Simulation summary

orthorhombic ZrNbGe2 (space group Immm) was studied in PBE, where its electronic density of states near the Fermi level (within about 0.4 eV) equals 0.487 states/eV per atom. monoclinic Cd2CoWO6 (space group P21/c) was studied in PBE+U, where its formation energy equals -1.71 eV atom⁻¹. LiDy4FeCd2 (space group R-3m) was studied in SevenNet-l3i5 (machine-learned potential), where its G_Hill equals 11.02 GPa, its Young's modulus (Voigt–Reuss–Hill average) equals 30.46 GPa, its elastic tensor component C11 equals 59.74 GPa, its elastic tensor component C12 equals 43.80 GPa, its elastic tensor component C13 equals 26.35 GPa and its elastic tensor component C33 equals 76.21 GPa. Within PBEsol, Ti2SiGe (space group Pmma) (+2% biaxial strain in the (010) plane) is found to have an atomic volume of 17.1 Å³/atom. monoclinic Zr3SiO8 (space group P2/m) was studied in r2SCAN, where its formation energy equals -3.41 eV atom⁻¹. Within MACE-MPA-0 (machine-learned potential), trigonal Tl2CuInCl6 (space group P-3m1) is found to have an atomic volume of 29.0 Å³/atom. monoclinic TaPtS4 (space group P2/m) was studied in PBE+D3(BJ), where its atomic volume equals 19.1 Å³/atom. tetragonal TiVO4 (space group I-4m2) was studied in PBE, where its net magnetization equals 0.17 μB/atom. Within PET-OMat-S (machine-learned potential), Y3In2Ga3 (space group P-6m2) is found to have an atomic volume of 25.2 Å³/atom. orthorhombic GaAlPSb (space group Pmm2) was studied in PBEsol (remark: doubtful: the gap is so narrow that the bands may be inverted), where its effective mass of electrons equals 0.15 m₀. Within r2SCAN, cubic CrN (remark: not the ground state; doubtful: the average over energy may be far from the value at the Fermi level itself, and can even change the other way) is found to have an electronic density of states near the Fermi level (within about 0.2 eV) of 0.369 states/eV per atom. monoclinic HfTiV2N4 (space group P2/m) (+3% equibiaxial strain in (001)) was studied in MACE-MPA-0 (machine-learned potential), where its strain energy per atom equals 18.29 meV/atom and its mean in-plane stress σ_∥ (positive = tensile) equals 9.953 GPa. Within WC, ScInN2 (space group R-3m) is found to have an atomic volume of 11.8 Å³/atom. hexagonal WMoSe2Te2 (space group P-6m2) was studied in LDA (VWN), where its effective mass of electrons equals 0.65 m₀. rhombohedral Ti4HfCN4 (space group R3m) (-2.25% (0001) biaxial strain, out-of-plane dimension fixed) was studied in PET-OMat-S (machine-learned potential), where its strain energy per atom equals 20.14 meV/atom and its mean in-plane stress σ_∥ (positive = tensile) equals -14.80 GPa. Within PET-OMat-S (machine-learned potential), cubic KNbF3 (space group Pm-3m) (at 12 gigapascals) is found to have an atomic volume of 15.2 Å³/atom. Within PET-OMat-S (machine-learned potential), ScVGe4 (space group F222) (-1% biaxial strain in the (010) plane) is found to have a strain energy per atom of 2.684 meV/atom and a mean in-plane stress σ_∥ (positive = tensile) of -2.638 GPa. Within PBE, t-HfO2 (at 7.5 gigapascals) is found to have an atomic volume of 10.8 Å³/atom. Experimentally, HfO2 (P21/c) at ambient pressure has a volume of 11.53 Å³/atom (diffraction). Within MACE-MPA-0 (machine-learned potential), tetragonal Ag6InSn (space group P4/mmm) is found to have a formation energy of -0.03 eV atom⁻¹. rutile VO2 (space group P42/mnm) (-1.2% biaxial strain in the (001) plane) was studied in PBE, where its atomic volume equals 9.8 Å³/atom. Experimentally, unstrained VO2 (P42/mnm) has a volume of 9.77 Å³/atom (diffraction). Within LDA, α-CuInSe2 (+0.8% equibiaxial strain in (100)) is found to have a strain energy per atom of 0.558 meV/atom and a mean in-plane stress σ_∥ (positive = tensile) of 0.468 GPa. Within PBEsol, CrFePtNi (space group Pmm2) is found to have an electronic density of states near the Fermi level (within about 0.4 eV) of 0.959 states/eV per atom and a maximum atom-resolved spin moment of 2.453 μB. Within PBE, TlI-type AgCl (space group Cmcm) is found to have an atomic volume of 21.3 Å³/atom. As measured, AgCl (Fm-3m) has a volume of 21.33 Å³/atom (diffraction). orthorhombic CuBiTeCl2 (space group Cmcm) was studied in rev-vdW-DF2, where its formation energy equals -0.57 eV atom⁻¹. Within PBEsol, PtZnAl (space group F-43m) is found to have a lowest zone-center optical phonon frequency (negative if imaginary) of 178.5 cm^-1. orthorhombic MoGeSi (space group Cmmm) (-2.4% [001] uniaxial strain) was studied in PBE, where its cell length a equals 4.651 Å, its lattice constant b equals 8.116 Å, its cell length c equals 4.525 Å, its crystal density equals 7.648 g/cm3, its average distance from each atom to its closest neighbor equals 2.619 Å and its shortest Si–X distance (X in the first shell) equals 2.604 Å. trigonal Ga6Al2NAs7 (space group P3m1) was studied in PBEsol, where its crystal density equals 4.934 g/cm3, its average distance from each atom to its closest neighbor equals 2.347 Å, its cell length a equals 3.918 Å, its cell length c equals 25.58 Å and its average distance from the N site to its 4 nearest neighbors equals 2.198 Å. Within LDA, hexagonal B2NP (space group P-6m2) (remark: without LO-TO splitting) is found to have a highest Γ-point phonon frequency of 1374 cm^-1. tetragonal Al2PAs (space group P-4m2) was studied in PBEsol, where its elastic tensor component C33 equals 117.3 GPa, its elastic tensor component C44 equals 55.15 GPa, its Poisson's ratio (Voigt–Reuss–Hill average) equals 0.273, its calculated Vickers hardness (empirical relation) equals 6.418 GPa, its polycrystalline longitudinal sound velocity equals 6.663 km s⁻¹ and its polycrystalline transverse sound velocity equals 3.724 km s⁻¹. rhombohedral Nb2Co3Ag (space group R-3m) was studied in PBE (remark: doubtful), where its net magnetization equals 0.79 μB/atom. 4H-SiC was studied in GLLB-SC, where its hole effective mass (harmonic mean over directions) equals 0.741 m₀. Experiment gives SiC (P63mc) a hole mass of 1 m_e (4H, 300 K). tetragonal RhPtCd4 (space group I4/mmm) was studied in PBE (remark: doubtful: the k-mesh, or the interpolation on it, may be too coarse), where its electronic density of states near the Fermi level (within about 0.2 eV) equals 0.353 states/eV per atom.